Computed values

| formula | space group | system | method | remark | result | experimental value |
|---|---|---|---|---|---|---|
| perovskite potassium nickel trifluoride | - | - | r2SCAN | doubtful | volume 12 Å³/atom | - |
| Sr3HfTiO7 | #107 | (110)-plane biaxial strain: +2% | r2SCAN | - | hole mass (harmonic mean over directions) 1.489 m_e; energy relative to the unstrained cell 9.241 meV/atom; mean in-plane stress, positive in tension 5.380 GPa | - |
| RuAl2 | #139 | (001)-plane biaxial strain: +0.5% | PBE | - | lowest optical phonon at the zone centre (negative if imaginary) 243.2 cm⁻¹ | - |
| In4BAs2Sb3 | R3m | - | PBEsol | - | density of states within about 0.2 eV of the Fermi level 0.091 states/eV per atom | - |
| Pb2GaNbO6 | #38 | - | MACE-MPA-0 (machine-learned potential) | without LO-TO splitting | highest zone-center phonon 657 cm-1 | - |
| ordered Sn0.25Si0.75O2 | #42 | - | PBEsol | doubtful | hole mass (harmonic mean over directions) 1.980 m_e | - |
| ZrVCN | #123 | keeping the ZrNbCN lattice | r2SCAN | doubtful | shear modulus (Hill average) 139.5 GPa; Young's modulus (Hill average) 330.4 GPa; elastic constant C11 408.4 GPa; elastic constant C12 62.91 GPa; elastic constant C13 62.95 GPa; elastic constant C33 376.4 GPa | - |
| monoclinic InGaO3 | C2/m | +1.5% biaxial strain in the (010) plane | PBEsol | - | longest distance from Ga to its first shell of neighbours 1.892 Å; strain normal to the (010) plane -0.976 % | - |
| tetragonal NaNbO3 | P4/mbm | -1% biaxial strain in the (110) plane | PBEsol | - | electron effective mass 0.39 m_e | - |
| beta-tin silicon | #141 | - | PBE | - | density 3.040 g/cm³; mean distance to the nearest neighbour 2.504 Å; lattice constant a 4.834 Å; lattice constant c 2.626 Å; mean distance from the Si site to its 6 nearest neighbours 2.545 Å | Si (phase not stated): density 2.33 g/cm³ (p+ diffused layer) |
| Ge2Si | P3m1 | - | SevenNet-l3i5 (machine-learned potential) | - | volume 22 Å³/atom | - |
| SnO2 | P42/nmc | - | WC | - | calculated band gap 0.6 eV | SnO2 (P42/mnm): band gap 3.47 eV (298 K) |
| Y3Mn4Ga4 | Immm | - | PBE | - | volume 19 Å³/atom | - |
| In3PAsSb | #8 | - | PBE+D4 | without LO-TO splitting | highest zone-center phonon 304 cm-1 | - |
| layered hexagonal aluminum nitride | - | initial space group P63/mmc | GW (G0W0@PBE) | - | calculated smallest direct gap 4.765 eV | AlN (F-43m): smallest direct gap 5.93 eV (film, spectroscopic ellipsometry) |
| TiWCP | P-6m2 | - | PBE | - | formation energy -0.7 eV/atom | - |
| rock salt zirconium nitride | #225 | (001)-plane biaxial strain: -1.2% | PBEsol | without LO-TO splitting | highest zone-center phonon 535 cm-1 | - |
| Y3GaP4 | #221 | - | PBEsol | - | formation energy -1.1 eV/atom | - |
| ordered Cd0.75Hg0.25Te | #215 | - | LDA | - | bulk modulus 45 GPa | - |
| Zr4S3Se5 | P3m1 | on the lattice of Pt4S3Se5 | HSE03 | - | calculated band gap 0.0 eV | - |
| sphalerite (zinc sulphide) | - | (001)-plane biaxial strain: +1.6% | PBE | - | electron effective mass 0.18 m_e | unstrained ZnS (zincblende, F-43m): electron mass 0.3 m_e (298 K) |
| ordered Sn0.5Ge0.5O | #129 | - | rev-vdW-DF2 | - | volume 16 Å³/atom | - |
| BaSrZr2O6 | #44 | at 16 GPa | r²SCAN+rVV10 | - | volume 13 Å³/atom | - |
| LiBiV4O12 | #2 | at 2.5 GPa | PBEsol | - | hole mass (harmonic mean over directions) 0.911 m_e | - |
| Zn3HgS3Se | #6 | - | Stillinger-Weber (force field) | - | bulk modulus 75 GPa | - |
| TaWCN | #8 | - | PBEsol | - | formation energy -0.7 eV/atom | - |
| marcasite iron(II) disulfide | - | +0.8% uniaxial deformation along [001] | LDA | - | lattice constant a 4.334 Å; lattice constant b 5.306 Å; lattice constant c 3.353 Å; density 5.166 g/cm³; mean distance to the nearest neighbour 2.180 Å; shortest distance from Fe to its first shell of neighbours 2.180 Å | FeS2 (marcasite, Pnnm): a = 4.447, b = 5.429, c = 3.385 Å (single crystal, 160 K, Pnnm setting, single-crystal X-ray diffraction, on the paper's own axes); unstrained FeS2 (marcasite, Pnnm): density 4.89 g/cm³ (specific gravity) |
| GaSc2BN4 | #156 | keeping the GaAl2BN4 lattice | PBEsol | - | mean distance to the nearest neighbour 1.741 Å; mean distance from the Sc site to its 4 nearest neighbours 1.928 Å | - |
| CdZnO2 | P3m1 | -0.75% biaxial strain in the (0001) plane | HSE06 | - | calculated smallest direct gap 1.450 eV | - |
| Si3Ge5 | Cm | - | PBEsol | doubtful: the gap is so narrow that the bands may be crossed or inverted | calculated smallest direct gap 0.115 eV | - |
| ScCu2GaO4 | #164 | - | PBE+U | - | electron effective mass 0.42 m_e | - |
| fluorite titanium dioxide | #225 | - | PBEsol | - | shear modulus (Hill average) 87.44 GPa; Young's modulus (Hill average) 236.8 GPa; energy relative to the C2/m structure 253.2 meV/atom; Poisson's ratio (Hill average) 0.354 | TiO2 (P42/mnm): shear modulus 111.6 GPa (Hill average of measured elastic constants), Young's modulus 285.1 GPa (Hill average of measured elastic constants); TiO2 (rutile, P42/mnm): Poisson's ratio 0.28 |